First-principles data

At the PET-OMAD-S+D3(BJ) (machine-learned potential) level, Ag₂CdSiS₄ (Pmn2₁, No. 31) (remark: without LO-TO splitting) shows an ω_max(Γ) of 530 cm-1. At the PET-OMAD-S+D3(BJ) (machine-learned potential) level, 3R-ZnIn₂S₄ (remark: without LO-TO splitting) shows an ω_max(Γ) of 368 cm-1. According to r2SCAN, ordered HfSn₀.₅Ge₀.₅O₄ (Cmmm, No. 65) (remark: without LO-TO splitting) has an ω_max(Γ) of 799 cm-1. At the MACE-MPA-0+D3(BJ) (machine-learned potential) level, ordered CsSi₀.₅Ge₀.₅H₃ (Pm, No. 6) (remark: doubtful: it relaxed to a cell whose proportions differ from the given one's by over 8%; without LO-TO splitting) shows an ω_max(Γ) of 1863 cm-1. According to PBEsol, ordered KCuSe₀.₂₅S₀.₇₅ (Imm2, No. 44) (+1.2% biaxial strain in the (010) plane) (remark: without LO-TO splitting) has an ω_max(Γ) of 305 cm-1. At the r2SCAN level, GdCuO₂ (P6₃/mmc, No. 194) (remark: without LO-TO splitting) shows an ω_max(Γ) of 727 cm-1. At the PBEsol level, HfTi₂InB (P4/mmm, No. 123) (remark: without LO-TO splitting) shows an ω_max(Γ) of 683 cm-1. At the LDA level, KGaSnS₄ (I4̄, No. 82) (remark: without LO-TO splitting) shows an ω_max(Γ) of 368 cm-1. According to PBEsol, LaCO₃F (P6̄2m, No. 189) (+3.6% shear strain between [0001] and [11-20]) (remark: without LO-TO splitting) has an ω_max(Γ) of 1451 cm-1. At the CHGNet 0.3.0 (machine-learned potential) level, A15 V3Pt (Pm-3n) (+1.5% uniaxial strain along [110], other dimensions held) (remark: without LO-TO splitting) shows an ω_max(Γ) of 191 cm-1. According to PBEsol, wurtzite ZnS (P63mc) (remark: without LO-TO splitting) has an ω_max(Γ) of 338 cm-1. In experiments on ZnS (F-43m), the highest zone-centre phonon is 276.9 cm⁻¹ (inelastic neutron scattering at room temperature). According to PET-MAD-S 1.6 (machine-learned potential), NiSn (P6₃/mmc, No. 194) (remark: without LO-TO splitting) has an ω_max(Γ) of 257 cm-1.